## (001)-oriented dibarium stannate surface [I4/mmm], 20.2 Å thin film
PBE results
E_vac − E_VBM: 3.67 eV

## (101̄0)-oriented B4 magnesium selenide surface, 7.3 Å thin film
r2SCAN+D3(BJ) results
E_vac − E_VBM: 6.60 eV

## (001)-oriented SrMgO₂ surface [Pnma], 17.1 Å thin film
RPBE results
E_vac − E_VBM: 5.40 eV

## (112̄0)-oriented Si₃C surface [P3m1], 6.8 Å thin film
PBE results
E_vac − E_VBM: 4.69 eV

## (010)-oriented B₂NAs surface [Cm], 4.2 Å thin film
PBE results
E_vac − E_VBM: 4.65 eV

## ordered InTe₀.₅Se₀.₅ [R3m], 2D form, 1 monolayer
PBE+D3(BJ) results
remark: doubtful
E_vac − E_VBM: 5.30 eV

## (110)-oriented rock-salt magnesium telluride surface, 12.5 Å thin film
PBEsol+D3(BJ) results
E_vac − E_VBM: 4.80 eV

## (110)-oriented ordered PbS₀.₈Te₀.₂ surface [I4/m], 20.1 Å thin film
PBE results
E_vac − E_VBM: 4.21 eV

## GeSb₂SeTe₃ [Cm], 2D form, 1 monolayer
LDA results
remark: doubtful
E_vac − E_VBM: 4.73 eV

## (001)-oriented scheelite-type zirconium(IV) silicate surface, 10.5 Å thin film
r2SCAN+rVV10 results
E_vac − E_VBM: 7.73 eV

## (112̄0)-oriented BAlAsSb surface [R3m], 5.8 Å thin film
PBEsol results
E_vac − E_VBM: 4.27 eV

## Mg3Zn2O5 [Immm], (010) surface, 6.4 Å film
PBEsol results
E_vac − E_VBM: 5.17 eV

## ordered Mg₀.₅Zn₀.₅O, (110)-oriented film, film thickness ~8 Å, {100}-oriented with respect to the parent cubic axes
LDA results
E_vac − E_VBM: 4.78 eV

## MoS2, neutral S-on-Mo antisite in a sheet, under -2.4% of biaxial strain in its plane, 36-atom cell
PBEsol results
E_vac − E_VBM: 5.47 eV

## 3R-tungsten(IV) sulfide, 2D form, number of layers: 2
PBE results
remark: doubtful
E_vac − E_VBM: 5.19 eV
experiment: WS2 (R3m): ionisation energy = 5.74 eV (film, 1 layer)

## (112̄0)-oriented ordered SnS₀.₅Se₀.₅ surface [R3̄m], 8.3 Å thin film
MS2 results
E_vac − E_VBM: 4.63 eV

## (001)-oriented rock-salt magnesium monosulfide surface, 12.9 Å thin film
AM05 results
E_vac − E_VBM: 5.30 eV

## (112̄0)-oriented GeSiCSn surface [R3m], 3.7 Å thin film
PBEsol results
E_vac − E_VBM: 4.95 eV

## WSeTe [P6₃mc], 2D form, 1 monolayer
rev-vdW-DF2 results
remark: doubtful
E_vac − E_VBM: 5.50 eV

## (110)-oriented calcium fluoride hydride surface [F4̄3m], 5.7 Å thin film
PBEsol results
E_vac − E_VBM: 4.59 eV

## Sb3GaS4Te2, sheet
r2SCAN+D3(BJ) results
remark: doubtful
E_vac − E_VBM: 5.11 eV

## (112̄0)-oriented TlGaPAs surface [P3m1], 8.2 Å thin film
PBEsol results
E_vac − E_VBM: 5.08 eV

## (112̄0)-oriented ordered Ga₀.₅Al₀.₅P surface [R3m], 9.7 Å thin film
HSE06@PBE results
E_vac − E_VBM: 5.98 eV

## KAlTe2 [I4/mcm], (101) surface, 10.7 Å film
HSE06@PBE results
E_vac − E_VBM: 5.22 eV

## Na2Te [Fm-3m], (110) surface, 10.2 Å film
LDA results
E_vac − E_VBM: 4.68 eV

## cassiterite (tin(IV) oxide), (001) slab, 4.9 Å thin film
HSEsol results
E_vac − E_VBM: 7.53 eV
experiment: SnO2 (rutile, P42/mnm): ionisation energy = 8.5 eV

## GaAl2As3 [Imm2], (100) surface, 12.1 Å film
r²SCAN results
E_vac − E_VBM: 5.47 eV

## (010)-oriented La₂YScO₆ surface [Cm], 7.5 Å thin film
HSE06 results
E_vac − E_VBM: 5.08 eV

## (001)-oriented cubic stannous telluride surface, 6.3 Å thin film
revPBE results
E_vac − E_VBM: 3.72 eV

## (110)-oriented Pb₃S₂Se surface [I4/mmm], 6.0 Å thin film
PBE0@PBE results
E_vac − E_VBM: 5.03 eV

## (001)-oriented Ca₂VN₃ surface [C2/c], 17.2 Å thin film
PBE0 results
E_vac − E_VBM: 5.46 eV

## InGaAlP3 [P3m1], (11-20) surface, 4.0 Å film
HSE06@PBE results
E_vac − E_VBM: 6.14 eV